First-principles data

| formula | symmetry | experiment | functional | average volume per atom [Å^3/atom] |
|---|---|---|---|---|
| HgS₂Sr | #12 | - | DFT-PBEsol | 29.3 |
| AlTiO3I | R-3 | - | DFT-r2SCAN | 20.4 |
| AgInLi₂ | #216 | volume = 17.74 Å³/atom (diffraction) | DFT-r2SCAN | 17.5 |
| Ag₂O₆TaV | #146 | - | DFT-r2SCAN | 11.6 |
| disilicon dinitride oxide | #9 | Si2ON2 (Cmc21): volume = 11.82 Å³/atom (diffraction) | DFT-r2SCAN | 11.2 |
| Ca2Pt3Si | R-3m | - | DFT-r2SCAN | 17.9 |
| Cl₄CuLi₃ | #139 | - | r2SCAN+rVV10 | 16.3 |
| MoRe₂Se₄ | #2 | - | r2SCAN+rVV10 | 21.1 |
| CuZnAl | P-62m | - | DFT-PBE | 14.2 |
| TlCrSe2 | R-3m | - | r2SCAN+rVV10 | 23.1 |
| Ba₂S₄Ta | #139 | - | r2SCAN+rVV10 | 25.7 |
| lithium metagallate | #141 | LiGaO2 (Pna21): volume = 10.75 Å³/atom (diffraction) | DFT-HSE06 | 8.6 |
| Ti3SnC | Pm-3m | - | r2SCAN+rVV10 | 15.0 |
| PbSb | #225 | - | DFT-r2SCAN | 31.6 |
| LaAgGa | I41md | - | DFT-r2SCAN | 25.1 |
| O₃RbTiTl | #63 | - | DFT-r2SCAN | 19.2 |
| LaOS | #12 | LaOS (Cmce): volume = 19.43 Å³/atom (diffraction) | DFT-r2SCAN | 20.7 |
| KLi₅Se₃ | #44 | - | r2SCAN+rVV10 | 20.5 |
| TaTe₄W | #6 | - | vdW-DF-cx | 25.2 |
| C₄NNbTi₄ | #12 | - | DFT-r2SCAN | 10.2 |
| C₃TaTi₂ | #71 | - | DFT-r2SCAN | 10.5 |
| CaInN | #63 | - | r2SCAN+rVV10 | 17.6 |
| potassium pyrosulphate | #12 | K2S2O7 (C2/c): volume = 14.95 Å³/atom (diffraction) | DFT-r2SCAN | 16.7 |
| GaTi₂ | #140 | GaTi2 (P63/mmc): volume = 16.15 Å³/atom (diffraction) | DFT-r2SCAN | 16.6 |
| InP₂SrZn | #166 | - | DFT-r2SCAN | 23.4 |
| InO₃Sm | #185 | - | DFT-r2SCAN | 14.7 |
| polonium(IV) chloride | #141 | - | r2SCAN+rVV10 | 25.4 |
| LiPdSb | F-43m | - | DFT-r2SCAN | 19.4 |
| AlGeNa₄ | #129 | - | DFT-PBEsol | 28.8 |
| LuAsO4 | I41/a | LuAsO4 (I41/amd): volume = 12.53 Å³/atom (diffraction) | r2SCAN+rVV10 | 11.1 |
| BaNi2Ge | P63/mmc | - | DFT-r2SCAN | 20.5 |
| NaPZn | #62 | - | HSE06+D3 | 16.7 |